Calculated properties

Nb3B2 (#127) was studied in r2SCAN meta-GGA, where its bulk elastic modulus equals 245 GPa.

LiTcIr2 (P-6m2) was studied in r2SCAN meta-GGA, where its total magnetic moment per atom equals 0.00 Bohr magnetons per atom.

Ti3SeBr7 (#156) was studied in r²SCAN+rVV10, where its maximum local magnetic moment equals 0.81 μB, its saturation magnetization equals 0.12 T and its energy of the lowest non-ferromagnetic order relative to the ferromagnetic state equals 2 meV per magnetic atom.

KSnP (#187) was studied in r²SCAN+rVV10, where its total magnetic moment per atom equals 0.00 Bohr magnetons per atom.

Within r2SCAN meta-GGA, ScRu2Be (#225) is found to have a D_calc of 7.88 g/cc, a cohesive energy E_c of 5.26 eV per atom and a DOS at E_F of 0.69 per eV per atom.

Within r²SCAN+D4, P5N5Cl10 (#1) is found to have a volume of 24.2 Å³ per atom. Measurements on P5N5Cl10 (Pnma) find a volume of 22.48 Å³/atom (120 K, diffraction).

Within r2SCAN meta-GGA, Y2Ir5B4 (Cmmm) is found to have a rigidity modulus of 113 GPa and an E-modulus of 288 GPa.

Within r2SCAN meta-GGA, Sr2NiTaO6 (I4/m) (remark: the magnetic order is undecided) is found to have a total magnetic moment per atom of 0.10 Bohr magnetons per atom.

Within r²SCAN+rVV10, CsMn2AsS (#107) is found to have a maximum local magnetic moment of 3.92 μB, a saturation magnetization of 0.00 T and an energy of the lowest non-ferromagnetic order relative to the ferromagnetic state of -471 meV per magnetic atom.

Within PBE0, MgMn(HF2)2F2 (P4/mnc) is found to have a calculated band gap of 6.21 eV.

Within r²SCANh, AlSi3P (#9) is found to have a calculated band gap of 1.34 eV.

Within r2SCAN meta-GGA, Fr2PbF4 (Fd-3m) is found to have a volume of 28.8 Å³ per atom.

alpha-NaFeO2-type SrHfN2 (#166) was studied in r2SCAN meta-GGA, where its D_calc equals 8.56 g/cc, its formation energy with respect to competing phases equals 17 meV/atom and its cohesive energy E_c equals 6.03 eV per atom.

Within r²SCAN+rVV10, Mg2MnC2 (#164) is found to have a volume of 12.5 Å³ per atom.

KGeI3 (P21/m) was studied in r²SCAN+rVV10, where its volume equals 39.4 Å³ per atom.

KMnO2 (#12) was studied in harmonic phonons (r²SCAN+U+rVV10, with PBE+U's Born charges), where its r2SCAN+U frequency of the lowest zone-center optical mode (imaginary reported as negative) equals 131 cm-1, its highest Γ-point phonon frequency without LO-TO splitting (r2SCAN+U) equals 592 cm-1, its lowest vibrational frequency among modes that double the unit cell (r2SCAN with Hubbard U, negative for an unstable mode) equals 63 cm-1, its largest imaginary phonon frequency (r2SCAN+U, reported as negative, 0 if none) equals 0 cm-1, its highest r2SCAN+U phonon frequency equals 689 cm-1 and its average phonon frequency (r2SCAN+U) equals 312 cm-1.